Calculations on the (110) surface of CuNb5 (#123) (4.7 Å thick) with r²SCAN yield a workfunction of 4.4 eV. With PET-OMat-S+D3(BJ) (machine-learned potential), we obtain for a Sr substitutional on La (SrLa) in RuLaBa2O6 (#2) (sublattice concentration 1/4) (remark: not the ground state) a ΔE_sub of 2.4 eV. With r²SCAN, we obtain for a N substitutional on C (NC) (next to 1 Hf, 2 Nb and 3 Ta) in Nb2Ta2HfC5 (#12) (sublattice concentration 1/15) an a-axis length of 10.05 Å, a cell length b of 4.499 Å, a length of lattice vector c of 7.105 Å, an average distance from the dopant site to its 6 nearest neighbors of 2.299 Å and a ΔV_atom/V_atom of -0.211 %. Calculations on an O substitutional on N (ON) (next to 1 In, 3 Sc and 2 Y) in In3Sc3Y2N8 (#35) (sublattice concentration 1/16) with r²SCAN yield an a-axis length of 6.640 Å, a cell length b of 9.236 Å, a length of lattice vector c of 6.637 Å, an average distance from the dopant site to its 6 nearest neighbors of 2.381 Å and a ΔV_atom/V_atom of 0.031 %. Calculations on Y6As3TeS2 (#12) with HSE yield an electronic density of states near the Fermi level (within about 0.4 eV) of 0.286 states/eV per atom. Calculations on ZnInScN (#63) with r²SCAN yield an electronic density of states near the Fermi level (within about 0.4 eV) of 0.275 states/eV per atom. With r2SCAN+D4, we obtain for a C substitutional on O (CO) (site 3 of 4) in Cu3LaBa2O7 (#99) (sublattice concentration 1/28) an electronic density of states near the Fermi level (within about 0.4 eV) of 0.388 states/eV per atom. With HSE06+D3(BJ), we obtain for a free-standing 2D crystal of Sb2S3 (#11) (2-layer) an electron effective mass m* of 0.25 mₑ. Calculations on the (0001) surface of Al4Pt2Mn (#166) (13.5 Å thick) with r²SCAN (remark: doubtful) yield a workfunction of 4.2 eV. Calculations on the (001) surface of ZrYGe (#139) (7.9 Å thick) with HSE yield a calculated band gap of 0.0 eV. Calculations on a Ta substitutional on vanadium (Ta_V) in FeVTi2 (#123) (sublattice concentration 1/8) with r²SCAN yield an electronic density of states near the Fermi level (within about 0.4 eV) of 0.926 states/eV per atom. Calculations on a neutral Hf-on-Pt antisite (HfPt) in Pt3Hf5 (#193) (32-atom simulation cell) with r²SCAN yield a mean radial shift ⟨Δr⟩ of the defect's first neighbours (negative if inward) of 0.042 Å and a largest displacement of a host atom of 0.129 Å. With PET-OMat-S (machine-learned potential), we obtain for the (001) surface of CuNi2 (#141) (5.2 Å thick) a specific surface energy of 2.0 J/m2. With r2SCAN+SOC, we obtain for the (101) surface of AlPt5Mg4 (#123) (8.6 Å thick) an electronic density of states near the Fermi level (within about 0.2 eV) of 0.292 states/eV per atom. With r²SCAN, we obtain for a neutral Cs vacancy defect (VCs) in TaCsP2O8 (#12) (48-atom simulation cell) a mean radial shift ⟨Δr⟩ of the defect's first neighbours (negative if inward) of 0.099 Å and a largest displacement of a host atom of 0.307 Å. Calculations on rhombohedral GaLaO3 (#167) with GGA-PBEsol yield an electron effective mass m* of 0.49 mₑ. As measured, CrN (orthorhombic antiferromagnetic, Pnma) has an ordered moment of 2.36 μB (for Cr, neutron diffraction). Calculations on CrN (#139) with vdW-DF-cx yield a highest spin magnetic moment among all atomic sites of 2.330 μB. Calculations on a neutral Ge interstitial in Sr2AgGe2 (C2/m) (30-atom cell, from the pure elements) with r²SCAN (remark: doubtful: it includes the strain energy of another functional's geometry) yield a formation energy of 1.7 eV. With PET-MAD-S 1.6 (machine-learned potential), we obtain for ScGa5N6 (#12) a polycrystalline shear modulus in the Voigt-Reuss-Hill approximation of 138.8 GPa, a Young's modulus E in the Hill approximation of 350.3 GPa, a highest Γ-point phonon frequency of the simulation cell of 690.2 cm-1, a Poisson's ratio (Voigt–Reuss–Hill average) of 0.262, a polycrystalline P-wave velocity of 7.928 km s⁻¹ and a shear sound speed (polycrystalline) of 4.502 km s⁻¹. With HISS, we obtain for an Al substitutional on Zn (AlZn) in Zn3AuRhIrZr3 (#143) (sublattice concentration 1/9) an electronic density of states near the Fermi level (within about 0.4 eV) of 0.445 states/eV per atom. Calculations on the (110) surface of Bi2GaIn (#12) (8.5 Å thick) with HSE12s yield a workfunction of 4.1 eV. Calculations on Ga3AlHg4Co4Rh4 (#215) with MACE-MPA-0 (machine-learned potential) yield a formation energy of 0.0 eV/atom. With r²SCAN, we obtain for AgMgCsS2 (#67) an a-axis length of 6.228 Å, a cell length b of 14.27 Å and a length of lattice vector c of 6.228 Å. Calculations on Zr substituting for Ti in CaTiSb2 (R-3m) (1 in 7) with BEEF-vdW yield an electronic density of states near the Fermi level (within about 0.4 eV) of 0.485 states/eV per atom.